Calculated properties

r2SCAN+rVV10 gives In3Te2 (R-3m) a ΔEf of -0.34 eV/atom.
PBEsol gives ScRh5Al7 (1 1 0) (Imm2) a γ_surf of 1.80 J/m2.
r2SCAN+U predicts that MgAl2TiO6 (R3) has a ΔEf of -3.28 eV/atom.
r²SCAN gives Ta4C3N (I4/mmm) a net spin moment of 0.00 μ_B/atom.
r2SCAN+U gives La4Zn3O9 (Pnma) a net spin moment of 0.00 μ_B/atom.
r²SCAN predicts that H_i in TaCoSi (F-43m) has an Eb of one added H atom of -1.38 eV, a ΔV_rel(H_i) of 2.3 Å^3 and a change in total cell magnetisation on addition of one hydrogen atom of 0.00 μ_B.
In experiments on Al2O3 (R-3c), the bulk modulus is 255 GPa. r²SCAN predicts that Al2O3 (alumina) (C2/c) has a bulk modulus of 195 GPa.
r²SCAN predicts that Ba4Sr5Mn8GeO27 (R-3m) has a cell volume per atom of 12.8 Å3/atom.
r²SCAN gives a neutral O vacancy in Ba3LaRu2Ta2O12 (Pn-3m) (O-rich) a defect formation enthalpy ΔHf of 5.14 eV.
r²SCAN gives UB6O12 (R-3) a ΔEf of -2.63 eV/atom.
r²SCAN gives RbCuAu4 (1 1 0) (Cmmm) a γ_surf of 0.66 J/m2.
r²SCAN gives Fe2Au (I4_1/amd) a cell volume per atom of 14.1 Å3/atom.
r²SCAN predicts that GdBiO3 (Ama2) has a particle flatness (Wulff model) of 1.1.
r²SCAN predicts that interstitial He in Sc6Hf4C8Sb (P2/m) has an Eb of one added He atom of -0.35 eV, a ΔV_rel(He_i) of 3.0 Å^3 and a change in total cell magnetisation on addition of one helium atom of 0.00 μ_B.
r²SCAN predicts that Zr3Sn2N2 (R-3m) has a bulk modulus of 139 GPa.
r2SCAN+U predicts that ZnV2O4(OH)2 (Pnma) (remark: the magnetic order is undecided) has a net spin moment of 0.00 μ_B/atom.